{"formula": "Pb2SnTiO6", "sg": "I4mm", "xc": "PBE", "volume per atom [Å3/atom]": 14.9}
{"formula": "rutile GeO₂", "sg": "#136", "xc": "PBE+D3", "elastic stiffness c33 [GPa]": 459.9, "elastic stiffness c44 [GPa]": 113.7, "polycrystalline Poisson's ratio ν (Hill average)": 0.263, "speed of sound (longitudinal, polycrystalline) [km/s]": 7.463, "polycrystalline transverse sound velocity [km/s]": 4.232, "θD^el [K]": 652.6, "lab value": "C33 = 599.4 GPa (single crystal, ultrasonics), C44 = 161.5 GPa (rutile structure, 298 K), Poisson's ratio = 0.256 (rutile, 293 K, Hill average of single-crystal elastic constants, ultrasonic pulse), longitudinal speed of sound = 8.56 km/s (rutile, 298 K), transverse speed of sound = 4.9 km/s (rutile, 298 K), Debye temperature = 870 K (tetragonal)"}
{"formula": "Al2 Lu1 O6 Y1", "sg": "#51", "case": "ordered Pmma structure with 33% unlike-atom pairs", "xc": "PBEsol", "volume per atom [Å3/atom]": 10.0}
{"formula": "Na1 Sb2 Se4 Tl1", "sg": "#12", "xc": "PBE0@PBE", "computed Eg (direct) [eV]": 1.571}